Computed values

PBEsol gives BaSrNi2S6 [P-3m1] (2 + 2 superlattice) a volume of 19.9 Å³/atom.

r2SCAN predicts that MoSi2-type Ti2Zn has a volume of 16.1 Å³/atom.

PBEsol predicts that Au4FeNi2Ru [P4mm] (2/2 superlattice) has a volume of 14.2 Å³/atom.

r2SCAN predicts that CdHgS2 [P4/nmm] (4/4 superlattice) has a volume of 20.8 Å³/atom.

optPBE-vdW predicts that Cr4MoW [Pmma] (2/2 superlattice) has a volume of 13.2 Å³/atom.

HISS predicts that Mo2Nb3TaTi [R-3m] (2/2 superlattice) has a volume of 16.9 Å³/atom.

PBEsol gives CoIn2 [P4/mmm] a volume of 18.8 Å³/atom. In the lab, CoIn2 (Fddd) shows a volume of 18.46 Å³/atom (diffraction).

PBEsol gives MoIr2Co [Ama2] a volume of 13.3 Å³/atom.